{"compound": "tetragonal TiTaO4", "space_group": "P-4m2", "method": "hybrid DFT (HSE06)", "largest on-site spin moment [μ_B]": 0.700}
{"compound": "tetragonal LaZnPO", "space_group": "P4/nmm", "system": "+1% (100) biaxial strain", "method": "DFT (r2SCAN)", "direction-averaged hole mass mh (harmonic mean) [m0]": 0.439, "strain energy per atom [meV/atom]": 1.831, "mean in-plane normal stress in the tension-positive convention [GPa]": 1.659}
{"compound": "monoclinic MnZnTe2", "space_group": "Cm", "system": "+1.5% (010) biaxial strain", "method": "MACE-MPA-0 (machine-learned potential)", "mean atomic volume [Å^3/atom]": 32.0}
{"compound": "tetragonal Cu2CdSnO4", "space_group": "I4mm", "method": "DFT (r2SCAN)", "mean atomic volume [Å^3/atom]": 12.7}
{"compound": "cubic MgZn3O4", "space_group": "Pm-3m", "method": "DFT (PBE)", "formation energy [eV per atom]": -1.78}
{"compound": "tetragonal Pb2FeO3F", "space_group": "P4/nmm", "method": "PBE+U", "theoretical lowest unoccupied minus highest occupied band energy on the Brillouin-zone sampling grid (can exceed the band gap, 0 if smaller than 0.1 eV) [eV]": 2.07}
{"compound": "monoclinic Tl2SnGeCl6", "space_group": "Pm", "method": "DFT (r2SCAN)", "calculated density [g cm⁻³]": 4.469, "mean NN distance [Å]": 2.587, "a-axis lattice constant [Å]": 5.770, "cell length b [Å]": 6.984, "lattice parameter c [Å]": 7.733, "cell angle beta (conventional cell) [degrees]": 104.2}
{"compound": "hexagonal AlMoN2", "space_group": "P6_3/mmc", "method": "DFT (PBE)", "calculated density [g cm⁻³]": 6.588, "mean NN distance [Å]": 2.103, "a-axis lattice constant [Å]": 2.827, "lattice parameter c [Å]": 10.99, "average Al-site bond length (6 nearest neighbors) [Å]": 2.072}
{"compound": "W4S3Se5", "space_group": "P3m1", "system": "+1.5% uniaxial strain along [0001]", "method": "DFT (LDA)", "conduction-band effective mass [m0]": 0.36}
{"compound": "4H-Si", "space_group": "P63/mmc", "lab value": "Si (Fd-3m): volume = 20.02 Å³/atom (diffraction)", "method": "vdW-DF-C09", "mean atomic volume [Å^3/atom]": 20.6}
{"compound": "trigonal GaAlBN3", "space_group": "P3m1", "method": "DFT (PBEsol)", "conduction-band effective mass [m0]": 0.40}
{"compound": "monoclinic Hf2ZrCN2", "space_group": "C2", "system": "Imm2-type ordering", "method": "DFT (PBE)", "mean atomic volume [Å^3/atom]": 12.1}
{"compound": "rhombohedral GaAlSe3", "space_group": "R-3c", "method": "DFT (PBEsol)", "formation energy [eV per atom]": -0.52}
{"compound": "thorutite (ThTi2O6)", "method": "DFT (r2SCAN)", "min. Th–1NN distance [Å]": 2.322, "maximum distance from Th to its first-shell neighbors [Å]": 2.337}
{"compound": "MgHf2O5", "space_group": "Cmcm", "system": "-1.6% uniaxial strain along [010]", "method": "DFT (r2SCAN)", "theoretical band-gap energy [eV]": 5.54}
{"compound": "trigonal CdBeSeTe", "space_group": "P3m1", "method": "DFT (PBE)", "remark": "doubtful: it includes the strain energy of another functional's geometry", "formation energy [eV per atom]": -0.34}